## In4PbGe3Te4 (space group Pm), +2.25% biaxial strain in the (001) plane
r²SCAN+D3(BJ) results
lattice constant a: 7.609 Å
lattice constant b: 4.387 Å
lattice constant c: 12.42 Å
density: 5.706 g/cm³
mean distance to the nearest neighbour: 2.708 Å
shortest distance from Ge to its first shell of neighbours: 2.505 Å

## BiIn2IrO8 (space group #65), under biaxial strain of +0.8% in the (001) plane
HSE06 results
theoretical band gap: 1.39 eV

## In4SnSe4 (space group Pa-3)
LDA results
electron effective mass: 0.10 electron masses

## ScYSe2O6F2 (space group #6), under biaxial strain of +1.6% in the (010) plane
TASK results
theoretical smallest direct gap: 4.775 eV

## MnIr4CuAl2 (space group P4/mmm), on the lattice of MnIr4CuGa2
GAM results
density of states within about 0.4 eV of the Fermi level: 0.679 states/eV per atom
largest spin moment on one atom: 3.703 μB

## SnSi3C2Ge2 (space group #115)
r2SCAN results
lattice constant a: 3.094 Å
lattice constant c: 13.68 Å
density: 4.722 g/cm³
mean distance to the nearest neighbour: 2.176 Å

## Li2HPS4 (space group #1), uniaxial strain ∥ [100]: -2%
PBEsol results
energy relative to the unstrained cell: 0.174 meV/atom
uniaxial stress, positive in tension: -0.194 GPa

## yttrium orthoniobate (space group #141)
MACE-MPA-0 (machine-learned potential) results
volume: 15.2 Å³ per atom
measured: YNbO4 (C2/c): volume 12.22 Å³/atom (diffraction)

## CdMg2S2Te (space group #36)
PBEsol results
electron effective mass: 0.19 electron masses

## Pt5Ag3 (space group Amm2), +0.5% biaxial strain in the (001) plane
r2SCAN results
lattice constant a: 2.789 Å
lattice constant b: 16.22 Å
lattice constant c: 5.641 Å
density: 16.91 g/cm³
mean distance to the nearest neighbour: 2.750 Å
shortest distance from Ag to its first shell of neighbours: 2.719 Å

## AgK5O2Te (space group #123)
HSE06 results
volume: 30.2 Å³ per atom

## AlGa4InN6 (space group #143), under uniaxial strain of -1.5% in the [0001] direction, other dimensions fixed
LDA results
energy relative to the unstrained cell: 3.154 meV/atom
uniaxial stress, positive in tension: -5.615 GPa

## Al4Pd5Y (space group #123), uniaxial strain ∥ [100]: -1.5%
HISS results
volume: 15.4 Å³ per atom

## copper(I) tetracyanoborate (space group #215), under biaxial strain of +2% in the (110) plane, other dimensions fixed
TM results
theoretical smallest direct gap: 3.332 eV

## AgKCl3 (space group #167)
r2SCAN results
density of states within about 0.2 eV of the Fermi level: 0.267 states/eV per atom

## MnLaGe (space group #129)
PBEsol results
density of states within about 0.2 eV of the Fermi level: 0.821 states/eV per atom
spin polarisation near the Fermi level: -70.80 %
largest spin moment on one atom: 1.990 μB
magnetocrystalline anisotropy (positive for an easy axis): 0.214 meV/atom
magnetocrystalline anisotropy per volume (positive for an easy axis): 1.677 MJ/m³
orbital moment of the most magnetic element: 0.015 μB
measured: ordered moment 3.58 μB (for Mn, 2 K, neutron powder diffraction)